DFT-PBEsol run on PtS (R3m) finished: density of states within about 0.2 eV of the Fermi level = 0.380 states/eV per atom
BLYP run on TiRhCu (C2/c) finished: volume = 15 Å³ per atom
rVV10 run on Ni2Te (Cmcm), under biaxial strain of +1.5% in the (010) plane (remark: without LO-TO splitting) finished: highest zone-center phonon frequency = 252 cm⁻¹
DFT-PBEsol run on LaSb2O4I (P4/mmm) finished: formation energy = -2.0 eV per atom
DFT-PBEsol run on BaIrCl6 (R-3m) finished: lowest optical phonon at the zone centre (negative if imaginary) = -40.25 cm⁻¹
PET-OMAD-S (machine-learned potential) run on LaScPS (R3m) finished: volume = 21 Å³ per atom
DFT-r2SCAN run on ordered AlP0.5As0.5 (P-4m2), -1.2% uniaxial deformation along [001] finished: calculated smallest direct gap = 1.738 eV
DFT-HSE06 run on cotunnite-type PbBr2 (Pnma), external pressure of 4 GPa finished: calculated band gap = 4.0 eV [measured: PbBr2 (Pnma) at ambient pressure: band gap = 4.1 eV (8 K, two-photon excitation spectroscopy)]